How well do first-principles methods describe B-type Dy2Si2O7?

Volume: calculated: r2SCAN meta-GGA 11.89 Å³/atom | lab: 12.03 Å³/atom (293 K, diffraction)
Density: calculated: r2SCAN meta-GGA 6.26 g/cm³ | lab: 6.09 g/cm³ (type B (triclinic), powder, X-ray density); 6.06 g/cm³ (type B (triclinic), powder, 293 K, pycnometer)